DFT results

gallium(II) oxide (GaO) (Immm) | r2SCAN | direction-averaged optical dielectric constant 4.475 | mean long-wavelength refractive index 2.115
Sr3AsIBr2 (P4/mmm) | r2SCAN | direction-averaged optical dielectric constant 4.441 | mean long-wavelength refractive index 2.107
zinc diphosphide (ZnP2) (Pna21) | r2SCAN | direction-averaged optical dielectric constant 8.942 | mean long-wavelength refractive index 2.990 [expt.: ZnP2 (P41212): refractive index = 3.28 (single crystal, at 632.8 nm, in the basal plane, 293 K)]
Cs2ThI6 (P-3m1) | PBEsol | direction-averaged optical dielectric constant 3.993 | mean long-wavelength refractive index 1.998 | refractive index difference ne − no -0.038
B3Sb2P (Cmc21) | r2SCAN | direction-averaged optical dielectric constant 10.50 | mean long-wavelength refractive index 3.240
CsKNa2Te2 (P4mm) | PBEsol | direction-averaged optical dielectric constant 4.429 | mean long-wavelength refractive index 2.104 | refractive index difference ne − no -0.028
Cs4AuCuAs2 (C2/m), under uniaxial strain of -0.75% in the [100] direction | PBEsol (remark: doubtful) | direction-averaged optical dielectric constant 7.565 | mean long-wavelength refractive index 2.751
rock-salt lead monotelluride (Fm-3m), under uniaxial strain of +1.2% in the [111] direction | PBEsol (remark: doubtful) | direction-averaged optical dielectric constant 30.16 | mean long-wavelength refractive index 5.492 [expt.: unstrained PbTe (Fm-3m): refractive index = 5.5 (at 10600 nm, 298 K); unstrained PbTe (cubic, Fm-3m): electronic permittivity = 33]
MgInAlSe4 (I-4) | r2SCAN | direction-averaged optical dielectric constant 5.321 | mean long-wavelength refractive index 2.307 | refractive index difference ne − no 0.038
K3AgCl4 (Cmmm) | PBEsol | direction-averaged optical dielectric constant 2.844 | mean long-wavelength refractive index 1.686
SrCdSn2O6 (R3) | PBEsol | direction-averaged optical dielectric constant 4.460 | mean long-wavelength refractive index 2.112 | refractive index difference ne − no -0.062
BaMgSbF (P4/nmm) | PBEsol (remark: doubtful) | direction-averaged optical dielectric constant 7.248 | mean long-wavelength refractive index 2.692
CaSb2S3O (Cm), fixed CaIn2S3O cell | r2SCAN (remark: doubtful) | direction-averaged optical dielectric constant 8.651 | mean long-wavelength refractive index 2.941
CdHgZn2S4 (I-42m), on the lattice of MgHgZn2S4 | PBEsol (remark: doubtful) | direction-averaged optical dielectric constant 7.096 | mean long-wavelength refractive index 2.664
CdMg2O3 (P3m1) | PBEsol (remark: doubtful) | direction-averaged optical dielectric constant 4.058 | mean long-wavelength refractive index 2.014
NaHf2N3 (P-3m1) | PBEsol | direction-averaged optical dielectric constant 7.641 | mean long-wavelength refractive index 2.764 | refractive index difference ne − no -0.783
Al2CN2O2 (P63/mmc) | HLE16 | direction-averaged optical dielectric constant 2.988 | mean long-wavelength refractive index 1.728 | refractive index difference ne − no 0.176
Fr2MgZnI6 (P-3m1) | HLE16 | direction-averaged optical dielectric constant 3.001 | mean long-wavelength refractive index 1.732 | refractive index difference ne − no 0.051
SnPbAuCl7 (P1) | PBEsol (remark: doubtful) | direction-averaged optical dielectric constant 4.832 | mean long-wavelength refractive index 2.198
SnBrI3 (P21) | EV93 | direction-averaged optical dielectric constant 4.567 | mean long-wavelength refractive index 2.137
KVBr4Cl2 (I-4m2) | PBEsol (remark: doubtful) | direction-averaged optical dielectric constant 8.412 | mean long-wavelength refractive index 2.900
tetragonal lithium metaborate | PBEsol | direction-averaged optical dielectric constant 2.966 | mean long-wavelength refractive index 1.722 | refractive index difference ne − no 0.022
Ba2SrCaS4 (Cmmm) | PBEsol | direction-averaged optical dielectric constant 5.034 | mean long-wavelength refractive index 2.244
strontium titanium trioxide (SrTiO3) (P21/m), under uniaxial strain of +3% in the [001] direction | r2SCAN+D3(BJ)-ATM | direction-averaged optical dielectric constant 3.327 | mean long-wavelength refractive index 1.824 [expt.: unstrained SrTiO3 (Pm-3m): electronic permittivity = 6.2 (from n squared); unstrained SrTiO3 (cubic perovskite, Pm-3m): refractive index = 2.38 (at 633 nm, 298 K)]
PbCd5Te3S3 (P1) | PBEsol (remark: doubtful) | direction-averaged optical dielectric constant 8.089 | mean long-wavelength refractive index 2.844
lithium metatitanate (Li2TiO3) (Cmmm) | r2SCAN+D3(BJ)-ATM | direction-averaged optical dielectric constant 4.593 | mean long-wavelength refractive index 2.143
InGa2AlAs3P (Cm) | r2SCAN (remark: doubtful) | direction-averaged optical dielectric constant 10.30 | mean long-wavelength refractive index 3.209
magnesium carbodiimide (MgCN2) (P63/mmc), applied [1-100]–[0001] shear of +4.5% | LDA | direction-averaged optical dielectric constant 3.374 | mean long-wavelength refractive index 1.837
BaCaW2S8 (I-4) | r2SCAN | direction-averaged optical dielectric constant 5.630 | mean long-wavelength refractive index 2.373
Pb2Zn2SeSTe2 (Pm) | PBEsol (remark: doubtful) | direction-averaged optical dielectric constant 11.97 | mean long-wavelength refractive index 3.461
Cs2RbBi3Te2SSe3 (P1) | PBEsol (remark: doubtful) | direction-averaged optical dielectric constant 9.879 | mean long-wavelength refractive index 3.143
SrGaH5 (P21) | AK13 | direction-averaged optical dielectric constant 3.166 | mean long-wavelength refractive index 1.779